When a (10-10) slab of LiSnS$_2$ (space group R-3m, #166) (5.4 Å thin film) is calculated with DFT (PBEsol), the DOS near E$_F$ (about ±0.2 eV) is 0.107 states/eV per atom.

We ran DFT (PBEsol) on TlSe-type InGaSe2 (space group I4/mcm) and found that its E$_{form}$ is -0.47 eV atom⁻¹.

When a neutral $\mathrm{v_{Te}}$ center (site 2 of 4) in ordered ZnS$_{0.5}$Te$_{0.5}$ (space group P3m1, #156) (48 atoms/cell) is calculated with DFT (PBEsol), the mean outward relaxation of the nearest neighbours around the defect is -0.635 Å and the maximum atomic displacement in the host lattice is 0.923 Å.

When Cs substituting for Ba (site 1 of 2) in BaTiO3 (space group C2221) (1 in 6) is calculated with r2SCAN meta-GGA, the a-axis lattice constant is 5.800 Å, the b lattice parameter is 9.989 Å, the c-axis lattice parameter is 14.05 Å, the avg. dopant–NN distance (12 neighbors) is 2.936 Å and the relative change in mean atomic volume is 1.842 %.

When a (010) slab of Mg$_4$La$_2$PtPd (space group Amm2, #38) (6.4 Å thin film) is calculated with r2SCAN meta-GGA, the mean nearest-neighbor separation is 2.763 Å, the film thickness t from the outermost nuclear positions is 4.292 Å and the shortest interatomic contact is 2.657 Å.

We ran DFT (PBEsol) on TiNb10 (space group C2/m) and found that its atomic volume is 17.4 Å3/atom.

We ran vdW-DF3-opt2 on a (100) slab of Pt$_5$Au$_4$ (space group I4/mmm, #139) (8.5 Å thin film) and found that its electron work function is 5.51 eV.

When CaAuIn$_2$ (space group Cmcm, #63) is calculated with r2SCAN meta-GGA, the a-axis lattice constant is 4.577 Å, the b lattice parameter is 10.83 Å, the c-axis lattice parameter is 7.629 Å, the ρ$_{calc}$ is 8.195 g/cc, the mean nearest-neighbor separation is 2.897 Å and the shortest interatomic contact is 2.829 Å. Experimentally, it has a = 4.564, b = 10.748, c = 7.597 Å (single crystal, single-crystal X-ray diffraction, on the paper's own axes).

When the (010) surface of Ba2Au6AgZn (space group C2/m) (6.9 Å film) is calculated with DFT-LDA, the specific surface energy is 0.96 J/m².

When a (110) slab of MgSc$_2$In (space group Pmmm, #47) (10.3 Å thin film) is calculated with DFT (PBEsol), the calculated band-gap energy is 0.00 eV.

When a (001) slab of Na$_2$Cu$_2$ZrS$_4$ (space group C2/m, #12) (13.0 Å thin film) is calculated with vdW-DF-cx (remark: doubtful: it includes the strain energy of another functional's geometry), the specific surface energy is 0.44 J/m².

When Ta$_3$TiP$_4$ (space group C2, #5) is calculated with PET-OMat-S (machine-learned potential), the bulk modulus K is 194 GPa.

We ran HSE06 hybrid DFT on Fe$_4$Pd$_3$Ni (space group C2/m, #12) and found that its DOS near E$_F$ (about ±0.2 eV) is 0.349 states/eV per atom, its spin polarization around the Fermi energy is -32.04 % and its maximum atom-resolved spin moment is 3.469 Bohr magnetons.

We ran HISS on a neutral $\mathrm{Ga_{Ca}}$ center in Ca$_2$Ni$_2$GaC (space group Immm, #71) (24 atoms/cell) and found that its DOS near E$_F$ (about ±0.4 eV) is 0.278 states/eV per atom.

When La$_4$PtPd$_3$ (space group Pmm2, #25) is calculated with r2SCAN meta-GGA, the DOS near E$_F$ (about ±0.4 eV) is 0.748 states/eV per atom.

We ran DFT (PBEsol) on Na$_5$AuBr$_4$ (space group C2/m, #12) and found that its E$_{form}$ is -1.32 eV atom⁻¹.